crystal & symmetry & case & functional & remark & volume per atom [Å³ per atom] & experiment \\
\hline
orthorhombic SnGeSi & Imm2, no. 44 & - & OFR2 & doubtful: it relaxed to a cell whose proportions differ from the given one's by over 8% & 20.2 & - \\
monoclinic Sr$_{2}$GeO$_{4}$ & P2$_{1}$/c, no. 14 & - & r2SCAN & - & 14.9 & - \\
orthorhombic Na$_{2}$NiPd$_{2}$Se$_{4}$ & Fmmm, no. 69 & - & r2SCAN+rVV10 & - & 21.6 & - \\
B4N2PAs & P3m1 & - & LDA & - & 9.0 & - \\
hexagonal BaPdAs & P$\bar{6}$m2, no. 187 & - & PBEsol & - & 25.3 & - \\
tetragonal TaVMoRu & P4mm, no. 99 & +1% biaxial strain parallel to (100) & HSE06 & - & 15.1 & - \\
monoclinic Ba$_{2}$MgIn$_{3}$ & Cm, no. 8 & at 1 GPa & MACE-MPA-0 (machine-learned potential) & - & 32.1 & - \\
rhombohedral LuCuSe$_{2}$ & R$\bar{3}$m, no. 166 & - & rev-vdW-DF2 & - & 27.5 & - \\
trigonal ordered SnHg$_{0.5}$Zn$_{1.5}$Te$_{3}$ & P3m1, no. 156 & - & HSE06 & - & 34.7 & - \\
orthorhombic Ba$_{2}$WO$_{5}$ & Pnma, no. 62 & - & r2SCAN+D3(BJ)-ATM+SOC & - & 15.2 & - \\
Ba2HfZrO6 & P4/mmm & - & r2SCAN & - & 14.7 & - \\
Mg6IrPd2 & P-3m1 & - & PET-OMAD-S (machine-learned potential) & - & 17.0 & - \\
tetragonal AuAlS$_{2}$ & I$\bar{4}$2d, no. 122 & - & HSE06 & - & 20.8 & - \\
orthorhombic ordered Ta$_{0.5}$Nb$_{0.5}$RhPtZn & C222, no. 21 & - & PBEsol & - & 14.6 & - \\
VWCN & P3m1 & -0.8% uniaxial strain along [11-20] & PBEsol & - & 9.4 & - \\
rhombohedral ordered Sn$_{0.5}$Ge$_{0.2}$Si$_{0.3}$ & R3m, no. 160 & at 2 GPa & HISS & - & 26.6 & - \\
orthorhombic Sc$_{2}$Ru$_{2}$Al & Immm, no. 71 & +0.8% biaxial strain parallel to (001) & PBEsol & - & 17.3 & - \\
kotulskite (PdTe) & - & +1.2% biaxial strain parallel to (10$\bar{1}$0) & PET-MAD-S 1.6 (machine-learned potential) & - & 22.0 & unstrained PdTe (P63/mmc): volume 21.17 Å³/atom (diffraction) \\
orthorhombic ordered Hf$_{0.5}$Zr$_{0.5}$B$_{2}$ & Immm, no. 71 & - & MACE-MPA-0 (machine-learned potential) & - & 10.2 & - \\
trigonal AsP & P$\bar{3}$m1, no. 164 & - & LDA & doubtful: it relaxed to a cell whose proportions differ from the given one's by over 8% & 20.1 & - \\
trigonal Sc$_{2}$O$_{2}$S & P$\bar{3}$m1, no. 164 & - & N12 & - & 13.1 & Sc2O2S (P63/mmc): volume 13.43 Å³/atom (diffraction) \\
orthorhombic NbWMo$_{2}$Si$_{8}$ & Pmmm, no. 47 & - & HSE06 & - & 13.6 & - \\
monoclinic ordered CuIn$_{0.5}$Al$_{0.5}$SSe & C2, no. 5 & - & HSE06 & - & 21.7 & - \\
rhombohedral V$_{4}$Mo & R$\bar{3}$m, no. 166 & at 12 GPa & PET-OMAD-S (machine-learned potential) & - & 12.6 & - \\